r2SCAN+D3(BJ) gives V_C⁰ in rhombohedral YC3O6H3 (#160) (26-atom supercell, referenced to the pure elements) an E_form of 4.8 eV.
DFT-PBEsol predicts that tetragonal Ti3Rh4Pd (#123) (remark: doubtful: the average over energy may be far from the value at the Fermi level itself, and can even change the other way) has a near-Fermi-level density of states (DOS, window half-width ≈ 0.4 eV) of 0.650 states/eV per atom.
PET-MAD-S 1.6 (machine-learned potential) predicts that the (100) surface of LaPd5Al2 (I4/mmm) (8.3 Å film) has a surface energy σ of 1.5 J m-2.
DFT-HSE06 gives the (110) surface of RhCoZnAl (F-43m) (4.1 Å film) a near-Fermi-level density of states (DOS, window half-width ≈ 0.2 eV) of 0.373 states/eV per atom, a spin polarisation in the vicinity of the Fermi level of 9.11 % and a largest on-site spin moment of 1.923 Bohr magnetons.
DFT-HSE06 gives Ti_Zn⁰ in tetragonal TiRh5Zn2 (#139) (simulation box of 32 atoms) a near-Fermi-level density of states (DOS, window half-width ≈ 0.4 eV) of 0.401 states/eV per atom.
r2SCAN+D3(BJ) gives a neutral Ru vacancy in RuRh2Ga3 (P-3m1) (36-atom cell) a near-Fermi-level density of states (DOS, window half-width ≈ 0.4 eV) of 0.265 states/eV per atom.
PBE0 gives S_O (site 1 of 4) in orthorhombic Sc2PbZrO6 (#31) (substituted fraction x = 1/24) a calculated width of the largest electronic gap close to EF of 4.509 eV and a calculated energy separation between the highest filled and lowest empty states of 4.509 eV.
r2SCAN+D3(BJ)-ATM gives α-Nb3Br8 a cell volume per atom of 26 Å3/atom. Experimentally, Nb3Br8 (R-3m) has a volume of 25.64 Å³/atom (diffraction).